Simulation summary

Compound; Symmetry; experiment; Method; Remark; Result
barium difluoride; P-62m; BaF2 (Fm-3m): shear modulus 25.5 GPa (298 K, ultrasonic pulse superposition), Young's modulus 65.6 GPa; PET-OMAD-S (machine-learned potential); -; "isotropic shear modulus μ (Hill approximation) 25.99 GPa; Hill Young's modulus E_H 68.79 GPa; second-order elastic constant C11 103.4 GPa; second-order elastic constant C12 54.00 GPa; second-order elastic constant C13 42.18 GPa; second-order elastic constant C33 102.5 GPa"
In2GaAlO6; R3; -; MACE-MPA-0 (machine-learned potential); -; "isotropic shear modulus μ (Hill approximation) 81.34 GPa; Hill Young's modulus E_H 210.1 GPa; second-order elastic constant C11 320.3 GPa; second-order elastic constant C12 146.1 GPa; second-order elastic constant C13 92.01 GPa; second-order elastic constant C33 241.4 GPa"
Au2Ag3Pd3; P4mm; -; EAM (force field); -; "isotropic shear modulus μ (Hill approximation) 37.46 GPa; Hill Young's modulus E_H 103.4 GPa; second-order elastic constant C11 173.6 GPa; second-order elastic constant C12 133.4 GPa; second-order elastic constant C13 127.5 GPa; second-order elastic constant C33 165.4 GPa"
ordered HgS0.875Se0.125; P3m1; -; MACE-MPA-0 (machine-learned potential); -; "isotropic shear modulus μ (Hill approximation) 14.42 GPa; Hill Young's modulus E_H 39.20 GPa; second-order elastic constant C11 66.46 GPa; second-order elastic constant C12 39.49 GPa; second-order elastic constant C13 31.85 GPa; second-order elastic constant C33 79.78 GPa"
CsSnF3; Pm-3m; -; DFT-PBEsol; -; "isotropic shear modulus μ (Hill approximation) 17.66 GPa; Hill Young's modulus E_H 47.03 GPa; second-order elastic constant C11 88.07 GPa; second-order elastic constant C12 25.92 GPa; second-order elastic constant C44 11.86 GPa"
isoferroplatinum (Pt3Fe); -; -; PET-OMat-S (machine-learned potential); not the ground state; "isotropic shear modulus μ (Hill approximation) 80.54 GPa; Hill Young's modulus E_H 213.6 GPa; second-order elastic constant C11 275.8 GPa; second-order elastic constant C12 169.1 GPa; second-order elastic constant C44 106.1 GPa; ν_H 0.326"
RuSiS4; Cmmm; -; PET-OMat-S (machine-learned potential); -; "isotropic shear modulus μ (Hill approximation) 50.10 GPa; Hill Young's modulus E_H 129.5 GPa; ν_H 0.292; longitudinal sound speed in the polycrystalline material 6.454 km/s; polycrystalline transverse sound velocity 3.497 km/s; elastic-constant Debye temperature T_D 448.4 K"
AlP; R-3m; -; GFN1-xTB (tight binding); -; "isotropic shear modulus μ (Hill approximation) 27.01 GPa; Hill Young's modulus E_H 69.62 GPa; second-order elastic constant C11 84.09 GPa; second-order elastic constant C12 30.39 GPa; second-order elastic constant C13 35.98 GPa; second-order elastic constant C33 135.3 GPa"
indium monophosphide; -; shear modulus 33 GPa, Young's modulus 89 GPa, C11 102 GPa (zincblende), C12 57.6 GPa (cubic ZnS structure), C44 46 GPa; DFT-PBE; -; "isotropic shear modulus μ (Hill approximation) 30.98 GPa; Hill Young's modulus E_H 79.15 GPa; second-order elastic constant C11 86.47 GPa; second-order elastic constant C12 45.62 GPa; second-order elastic constant C44 40.96 GPa"
HgCd7S6Se2; Cm; -; Stillinger-Weber (force field); -; "isotropic shear modulus μ (Hill approximation) 36.38 GPa; Hill Young's modulus E_H 90.71 GPa"
ScPb3B3; R3m; -; PET-OMat-S (machine-learned potential); -; "isotropic shear modulus μ (Hill approximation) 9.03 GPa; Hill Young's modulus E_H 25.45 GPa; second-order elastic constant C11 68.09 GPa; second-order elastic constant C12 53.01 GPa; second-order elastic constant C13 19.20 GPa; second-order elastic constant C33 97.23 GPa"
TiSn3Se8; P-3m1; -; MACE-MPA-0+D3(BJ) (machine-learned potential); -; "isotropic shear modulus μ (Hill approximation) 16.89 GPa; Hill Young's modulus E_H 41.09 GPa; second-order elastic constant C11 96.62 GPa; second-order elastic constant C12 29.38 GPa; second-order elastic constant C13 4.06 GPa; second-order elastic constant C33 19.55 GPa"
Si; Ia-3; "Si (Fd-3m): shear modulus 64.1 GPa, Young's modulus 160 GPa (roughly); Si (amorphous): Poisson's ratio 0.22 (298 K); Si (cubic, Fd-3m): longitudinal speed of sound 9 km/s; Si (diamond, Fd-3m): Knoop hardness 1150 kgf/mm² (300 K)"; DFT-PBEsol; -; "isotropic shear modulus μ (Hill approximation) 60.53 GPa; Hill Young's modulus E_H 148.4 GPa; total-energy difference E − E_Cmcm 26.13 meV atom⁻¹; ν_H 0.226; empirically estimated Vickers hardness 9.141 GPa; longitudinal sound speed in the polycrystalline material 8.123 km/s"
wolfram; -; shear modulus 160 GPa (298 K, annealed), Young's modulus 407 GPa (bcc, 293 K), C11 501 GPa (bcc, single crystal, 298 K), C12 205 GPa (bcc), C44 157 GPa (bcc, single crystal), Poisson's ratio 0.28 (polycrystal, 295 K); PET-OMAD-S (machine-learned potential); -; "isotropic shear modulus μ (Hill approximation) 118.9 GPa; Hill Young's modulus E_H 314.4 GPa; second-order elastic constant C11 439.1 GPa; second-order elastic constant C12 222.5 GPa; second-order elastic constant C44 126.6 GPa; ν_H 0.322"
Ga3PAs2; I-4m2; -; DFT-PBE; -; "isotropic shear modulus μ (Hill approximation) 43.89 GPa; Hill Young's modulus E_H 107.7 GPa; second-order elastic constant C11 131.2 GPa; second-order elastic constant C12 20.45 GPa; second-order elastic constant C13 44.85 GPa"
Cu2InAlO4; P-3m1; -; MACE-MPA-0 (machine-learned potential); -; "isotropic shear modulus μ (Hill approximation) 42.74 GPa; Hill Young's modulus E_H 115.6 GPa; second-order elastic constant C11 172.8 GPa; second-order elastic constant C12 81.48 GPa; second-order elastic constant C13 87.93 GPa; second-order elastic constant C33 378.5 GPa"